At the SG4 level, In2Ga3NAs4 in R3m shows a ΔE_f of -0.11 eV per atom.

At the PET-OMat-S (machine-learned potential) level, RbIrSe2 in P-3m1 shows a lowest optical phonon frequency at Γ (imaginary shown as negative) of 61.47 cm-1, an average κ_L at 300 K of 8.332 W m⁻¹ K⁻¹, a phonon thermal conductivity perpendicular to the c-axis at 300 K of 11.45 W m⁻¹ K⁻¹, a lattice thermal conductivity in the c direction at 300 K of 2.094 W m⁻¹ K⁻¹ and an average lattice thermal conductivity of the isotopically pure crystal at 300 K of 8.566 W m⁻¹ K⁻¹.

According to HSE06, WTaCN in Pmm2, #25 (remark: doubtful: it includes the strain energy of another functional's geometry) has a ΔE_f of -0.72 eV per atom.

At the PET-OMAD-S (machine-learned potential) level, PtTiGe in P63/mmc, #194 shows a V/N of 15.0 Å³/atom.

At the LAK level, Sn6SiO8 in F-43m, #216 shows an absorption edge at α = 10 μm⁻¹ of 3.206 eV, an optical reflectivity at a wavelength of 589 nm of 18.13 %, a RI at 589 nm of 2.483, an extinction coefficient k at 589 nm of 0.007, a RI at 193 nm of 1.522 and an extinction coefficient k at 193 nm of 1.074.

According to r2SCAN, BaAuSn in P-6m2 (remark: doubtful: it relaxed to a cell whose proportions differ from the given one's by over 8%) has a ΔE_f of -0.79 eV per atom.

At the HSE06 level, CuIrHf in Cmcm, #63 ((010) plane strained biaxially by -1.5%) shows a V/N of 16.0 Å³/atom.

At the rVV10 level, MoTiSnS5Se in Cm, #8 shows a computed band gap of 0.00 eV.

At the r2SCAN level, Nb2CSb MAX phase shows a DOS within ~0.2 eV of E_F of 0.511 states/eV per atom.

At the rSCAN level, Cu7Si in Fm-3m, #225 shows a V/N of 11.6 Å³/atom.

At the r2SCAN level, KCs3Te2 in P-4m2, #115 shows a V/N of 56.9 Å³/atom.

At the LDA level, HfTaNbAu in F-43m shows a ΔE_f of -0.12 eV per atom.

In the lab, InN (P63mc) shows a volume of 15.39 Å³/atom (diffraction). According to LAK, rock-salt indium(III) nitride has a V/N of 13.0 Å³/atom.

At the r2SCAN level, Al3NiRu2 in P-3m1, #164 ((0001) plane strained biaxially by +4.5%) shows a V/N of 13.6 Å³/atom.

According to PBEsol, TlRb4F5 in I4, #79 has a lowest optical phonon frequency at Γ (imaginary shown as negative) of 49.21 cm-1, a mean electronic dielectric constant ε_∞ of 2.490, an isotropically averaged refractive index n(λ → ∞) of 1.578 and an optical birefringence (extraordinary minus ordinary) of 0.013.

According to MACE-MPA-0+D3(BJ) (machine-learned potential), Bi3Zn2Ca2Ba2As in Cm, #8 has a ΔE_f of -0.76 eV per atom.

At the LDA level, SnGe3Se4 in Cm, #8 shows a ΔE_f of -0.15 eV per atom.

As measured, CdS (P63mc) has a band gap of 2.42 eV (hexagonal). At the WC level, hexagonal cadmium sulphide shows a computed band gap of 1.00 eV.

At the r2SCAN level, Zn2CdMgBa2Se6 in C2/m, #12 ((010) plane strained biaxially by +1.6%) shows a lowest optical phonon frequency at Γ (imaginary shown as negative) of 37.69 cm-1, a mean electronic dielectric constant ε_∞ of 5.917 and an isotropically averaged refractive index n(λ → ∞) of 2.433.

At the HSE06 level, WMo2Co2 in I4mm shows a computed band gap of 0.00 eV.

At the PET-OMat-S (machine-learned potential) level, Au5Mn in Cmmm, #65 (remark: without LO-TO splitting) shows a top zone-centre optical mode of 158 cm-1.

At the PET-OMat-S (machine-learned potential) level, B6PAs3Sb2 in P3m1, #156 shows a Hill-averaged shear modulus G_H of 100.4 GPa, a polycrystalline Young's modulus (Hill) of 234.5 GPa, an elastic tensor component C11 of 255.4 GPa, an elastic tensor component C12 of 56.43 GPa, an elastic tensor component C13 of 31.22 GPa and an elastic tensor component C33 of 313.6 GPa.

At the PET-MAD-S 1.6+D3(BJ) (machine-learned potential) level, ScGaAl2N4 in P-42m (+1% biaxial strain in the (001) plane) shows an energy relative to the unstrained structure of 1.563 meV per atom and an average in-plane stress (tensile positive) of 2.139 GPa.

According to HISS, CdTi2 in I4/mmm, #139 (constrained to the Ti2Zn lattice) has a computed band gap of 0.00 eV.

According to optB88-vdW, Sr4Au2N in I4/mmm has a DOS within ~0.2 eV of E_F of 0.477 states/eV per atom.

Measurements on MgMoO4 (C2/m) find an optical gap of 4.97 eV (the energy at which the edge's Urbach tails converge, from 100 to 500 K, by optical absorption, on a single crystal). According to r2SCAN, MgMoO4 in I41/amd has a computed band gap of 4.10 eV.

At the r2SCAN level, Ru in Fmm2 shows a DOS within ~0.2 eV of E_F of 0.760 states/eV per atom, an average electron speed at the Fermi level of 6.035 10⁵ m/s and a total energy relative to the hexagonal close-packed (A3) phase of 116.8 meV per atom.

At the r2SCAN level, Al6TiLu in P-6m2, #187 shows a theoretical density of 4.744 g/cm3, a mean distance to the closest neighbouring atom of 2.795 Å, a lattice constant a of 5.761 Å, a lattice parameter c of 4.686 Å and an average nearest-neighbor distance at the 12-coordinate Lu site of 2.909 Å.

According to r2SCAN, InTlLa3 in Imm2, #44 has a V/N of 32.7 Å³/atom.

At the r2SCAN level, AlCo2Ge2 in P-3m1, #164 ((0001) plane strained biaxially by -2%) (remark: without LO-TO splitting) shows a top zone-centre optical mode of 387 cm-1.

At the rigid-ion Morse (force field) level, barium monoaluminate (BaAl2O4) in P6322, #182 ([1-100] axis strained uniaxially by +1.5%) (remark: without LO-TO splitting) shows a top zone-centre optical mode of 909 cm-1.

At the MACE-MPA-0 (machine-learned potential) level, ThSiSe in I4/mmm, #139 shows a V/N of 23.4 Å³/atom.